First-principles data

rhombohedral Sc3VRu4 (space group R-3m) | SevenNet-0 (machine-learned potential) | atomic volume: 15.6 Å³ per atom
tetragonal HfSiO4 (space group I4_1/amd) | r2SCAN-L | atomic volume: 10.7 Å³ per atom [measured: volume = 10.73 Å³/atom (diffraction)]
fcc Ar (space group Fm-3m), +0.8% biaxial strain in the (111) plane | r2SCAN+D3(BJ) | atomic volume: 37.6 Å³ per atom
Li2CaAg2As2 (space group R-3m), -0.75% uniaxial strain along [0001] | r2SCAN | atomic volume: 18.7 Å³ per atom
In4Bi (space group P-3m1) | r2SCAN | atomic volume: 27.9 Å³ per atom
Rb2CaSe2O8 (space group R-3m) | revTPSS | atomic volume: 16.0 Å³ per atom
La3Pd2O7 (space group I4/mmm) | PBEsol | atomic volume: 13.5 Å³ per atom
orthorhombic La2S2Te (space group Immm) | r2SCAN | atomic volume: 36.2 Å³ per atom
TaGeSe2 (space group P63/mmc) | HSE06 | atomic volume: 21.8 Å³ per atom
Au3Ag4Co2In3 (space group P3m1) | PBEsol | atomic volume: 17.0 Å³ per atom
orthorhombic DyCoAl2 (space group Cmcm) | PBEsol | atomic volume: 16.9 Å³ per atom
tetragonal ScInGa2N4 (space group P4/mmm) | r2SCAN | atomic volume: 10.9 Å³ per atom
tetragonal ZrTiCo2 (space group P4_2/mmc) | PBEsol | atomic volume: 14.0 Å³ per atom
TiCo6Si5 (space group Cmmm), at 6 GPa | PET-OMat-S (machine-learned potential) | atomic volume: 10.8 Å³ per atom
Mg3Hg2STe4 (space group R3m), +3% uniaxial strain along [1-100] | HSE06 | atomic volume: 32.5 Å³ per atom
BaCu2S2 (space group I4/mmm), +0.75% uniaxial strain along [110] | PBEsol | atomic volume: 18.6 Å³ per atom [measured: unstrained BaCu2S2 (Pnma): volume = 19.67 Å³/atom (diffraction)]
tetragonal Cu2SiSe4 (space group I-42m), (110) plane strained biaxially by +0.8% | SevenNet-0 (machine-learned potential) | atomic volume: 23.0 Å³ per atom
monoclinic SnCdSeTe (space group P2_1/m) | rev-vdW-DF2 | atomic volume: 28.9 Å³ per atom
orthorhombic CO2 (space group Pnma) | MACE-MPA-0+D3(BJ) (machine-learned potential) (remark: doubtful: it relaxed to a cell whose proportions differ from the given one's by over 8%) | atomic volume: 18.0 Å³ per atom [measured: CO2 (Pa-3): volume = 14.82 Å³/atom (150 K, diffraction)]
MoCo (space group Pnma) | HISS | atomic volume: 12.4 Å³ per atom
orthorhombic Hf2ZrNi4Si4 (space group Immm) | PBEsol | atomic volume: 13.8 Å³ per atom
tetragonal SrAu5Zn (space group I-4m2) | PET-MAD-S 1.6 (machine-learned potential) | atomic volume: 19.8 Å³ per atom
cubic UV2 (space group Fd-3m), uniaxially strained by +4.5% along [001] | PBEsol+SOC | atomic volume: 15.9 Å³ per atom
tetragonal KLiZnTe2 (space group I-4m2) | PBEsol | atomic volume: 27.7 Å³ per atom
PbGeTeO6 (space group P-6c2) | PBEsol | atomic volume: 13.7 Å³ per atom
tetragonal CdRuNi2C (space group P4/mmm), uniaxially strained by +3% along [100] | r2SCAN+rVV10 | atomic volume: 12.0 Å³ per atom
tetragonal Mg5CuIn (space group P4/mmm) | r2SCAN | atomic volume: 20.8 Å³ per atom
triclinic Zn4HgSeTe4 (space group P1), (001) plane strained biaxially by +2.4% | HSE06 | atomic volume: 29.6 Å³ per atom
tetragonal HfTiIr4Zn2 (space group I-4m2), (001) plane strained biaxially by -0.8% | PET-OMat-S (machine-learned potential) | atomic volume: 15.1 Å³ per atom
trigonal NbCo2NiSi5 (space group P3m1) | PBEsol | atomic volume: 13.4 Å³ per atom
rhombohedral Fe4CoAl2 (space group R-3m) | EAM (force field) | atomic volume: 12.5 Å³ per atom
rhombohedral Pt4Ni3 (space group R3), antiferromagnetic order between adjacent (0001) planes | HSE06 | atomic volume: 14.1 Å³ per atom